Calculations on Sn substituting for Ga (site 2 of 2) in Ga3Al2B3P8 (P222) (1 in 6) with HSE06 yield a calculated widest band gap in the vicinity of the Fermi level of 1.391 eV and a calculated gap between the highest occupied and lowest unoccupied levels of 0.000 eV.
With HSE06, we obtain for a neutral hydrogen interstitial in KNa₂YI₆ (R3) (cell size N_atoms = 30) a calculated widest band gap in the vicinity of the Fermi level of 1.942 eV, a calculated gap between the highest occupied and lowest unoccupied levels of 1.942 eV, a total spin magnetic moment of the cell of 1 μ_B and a max. atomic spin moment ms of 0.228 μ_B.
Calculations on sulfur incorporated on the oxygen sublattice (site 7 of 9) in La₄LuScO₉ (Cm) (on 1 of 18 sublattice sites) with RS-DDH yield a calculated widest band gap in the vicinity of the Fermi level of 5.241 eV and a calculated gap between the highest occupied and lowest unoccupied levels of 5.241 eV.
With optPBE-vdW, we obtain for Ni substituting for Rh in a sheet of RhSbS3 (1 in 8) (remark: doubtful: the moment doesn't fit the electron count, so bands are partly filled on this k-mesh) a calculated widest band gap in the vicinity of the Fermi level of 0.234 eV and a calculated gap between the highest occupied and lowest unoccupied levels of 0.000 eV.
With r2SCAN+rVV10, we obtain for CaFeGaO₄ (Cmcm) a calculated widest band gap in the vicinity of the Fermi level of 2.338 eV and a calculated gap between the highest occupied and lowest unoccupied levels of 2.338 eV.
Calculations on ZnAl2O4 spinel (Fd-3m) with HSE06 yield a calculated widest band gap in the vicinity of the Fermi level of 5.981 eV and a calculated gap between the highest occupied and lowest unoccupied levels of 5.981 eV.
Calculations on the neutral lithium self-interstitial in KLi₂As (R3̄m) (cell size N_atoms = 52) with LDA yield a calculated widest band gap in the vicinity of the Fermi level of 0.323 eV and a calculated gap between the highest occupied and lowest unoccupied levels of 0.000 eV.
When HgS (F-43m) is measured, the optical gap is 0.54 eV (film, absorption edge from transmission and reflection). Calculations on manganese incorporated on the mercury sublattice in β-HgS (F4̄3m) (on 1 of 16 sublattice sites) with HSE06 yield a calculated widest band gap in the vicinity of the Fermi level of 0.444 eV, a calculated gap between the highest occupied and lowest unoccupied levels of 0.444 eV, a total spin magnetic moment of the cell of 5 μ_B and a max. atomic spin moment ms of 4.439 μ_B.
Experiment gives undoped Ga2O3 (α, corundum, R-3c) a band gap of 5.1 eV. With DD-r2SCANH, we obtain for vanadium incorporated on the gallium sublattice in alpha-Ga₂O₃ (on 1 of 16 sublattice sites) (remark: doubtful) a calculated widest band gap in the vicinity of the Fermi level of 4.460 eV.
Calculations on Te substituting for S (site 3 of 3) in CaPS3 (P21/c) (1 in 24) with HSE06 yield a calculated widest band gap in the vicinity of the Fermi level of 3.550 eV and a calculated gap between the highest occupied and lowest unoccupied levels of 3.550 eV.
With rev-vdW-DF2, we obtain for WMo₃Se₆Te₂ (Pmm2) a calculated widest band gap in the vicinity of the Fermi level of 0.777 eV and a calculated gap between the highest occupied and lowest unoccupied levels of 0.777 eV.
In the lab, MgSiO3 (enstatite, Pbca) shows a band gap of 8.8 eV (300 K, normal-incidence specular reflectance). With CAM-B3LYP, we obtain for bridgmanite (MgSiO₃) a calculated widest band gap in the vicinity of the Fermi level of 11.57 eV and a calculated gap between the highest occupied and lowest unoccupied levels of 11.57 eV.
Calculations on Al substituting for Hg in K2HgSiTe4 (I-42m) (1 in 4) with TASK yield a calculated widest band gap in the vicinity of the Fermi level of 1.413 eV and a calculated gap between the highest occupied and lowest unoccupied levels of 0.000 eV.
Calculations on chlorine incorporated on the bromine sublattice in CsTlBr₂ (R3̄m) (on 1 of 14 sublattice sites) with DSH yield a calculated widest band gap in the vicinity of the Fermi level of 5.489 eV and a calculated gap between the highest occupied and lowest unoccupied levels of 5.489 eV.
Experiment gives GaP0.75As0.25 (alloy, F-43m) a band gap of 2.12 eV (300 K, indirect, single-crystal epitaxial film, optical measurement). With MS2, we obtain for a neutral phosphorus-on-arsenic antisite defect in Ga₄P₃As (P222₁) (cell size N_atoms = 32) a calculated widest band gap in the vicinity of the Fermi level of 1.726 eV and a calculated gap between the highest occupied and lowest unoccupied levels of 1.726 eV.
Experimentally, AgCNS (C2/c) has a band gap of 3.4 eV (powder, nanostructure, diffuse reflectance). Calculations on selenium incorporated on the nitrogen sublattice in AgCNS (Pnnm) (on 1 of 8 sublattice sites) with HSE06 yield a calculated widest band gap in the vicinity of the Fermi level of 1.944 eV, a calculated gap between the highest occupied and lowest unoccupied levels of 1.944 eV, a total spin magnetic moment of the cell of 1 μ_B and a max. atomic spin moment ms of 0.373 μ_B.
Calculations on a neutral phosphorus-on-gallium antisite defect in GaPOS₃ (P1) (cell size N_atoms = 36) with HSE06 yield a calculated widest band gap in the vicinity of the Fermi level of 2.942 eV and a calculated gap between the highest occupied and lowest unoccupied levels of 2.942 eV.
With HSE06+D3(BJ), we obtain for iodine incorporated on the tellurium sublattice (6-fold site) in Te₄O₉ (R3̄) (on 1 of 8 sublattice sites) a calculated widest band gap in the vicinity of the Fermi level of 1.238 eV, a calculated gap between the highest occupied and lowest unoccupied levels of 0.732 eV, a total spin magnetic moment of the cell of 1 μ_B and a max. atomic spin moment ms of 0.175 μ_B.
Calculations on iron incorporated on the antimony sublattice in Sb₂Se₂Te (R3̄m) (on 1 of 14 sublattice sites) with SCAN+rVV10 yield a calculated widest band gap in the vicinity of the Fermi level of 0.297 eV and a calculated gap between the highest occupied and lowest unoccupied levels of 0.297 eV.
Calculations on a neutral O vacancy (site 1 of 4) in LiNiSO4F (P-1) (32-atom cell) with HSE06 yield a calculated widest band gap in the vicinity of the Fermi level of 4.424 eV, a calculated gap between the highest occupied and lowest unoccupied levels of 4.424 eV, a total spin magnetic moment of the cell of 0.000 μ_B and a max. atomic spin moment ms of 1.778 μ_B.
Calculations on a neutral oxygen vacancy (site 1 of 6) in NbVO₅ (C2) (cell size N_atoms = 28) with DD-r2SCANH (remark: doubtful) yield a calculated widest band gap in the vicinity of the Fermi level of 2.475 eV.
With r2SCAN, we obtain for iodine incorporated on the bromine sublattice (15-fold site) in Sr₇H₁₂Br₂ (P6̄) (on 1 of 6 sublattice sites) a calculated widest band gap in the vicinity of the Fermi level of 4.210 eV and a calculated gap between the highest occupied and lowest unoccupied levels of 4.210 eV.
Experiment gives undoped SrHfO3 (cubic perovskite, Pm-3m) a band gap of 6.1 eV. With HSE06, we obtain for sodium incorporated on the hafnium sublattice in tetragonal SrHfO₃ (on 1 of 6 sublattice sites) a calculated widest band gap in the vicinity of the Fermi level of 3.056 eV and a calculated gap between the highest occupied and lowest unoccupied levels of 0.000 eV.
With r2SCANh, we obtain for MnN₄H₈Cl₂ (C2/m) a calculated widest band gap in the vicinity of the Fermi level of 4.405 eV, a calculated gap between the highest occupied and lowest unoccupied levels of 4.405 eV and a max. atomic spin moment ms of 4.498 μ_B.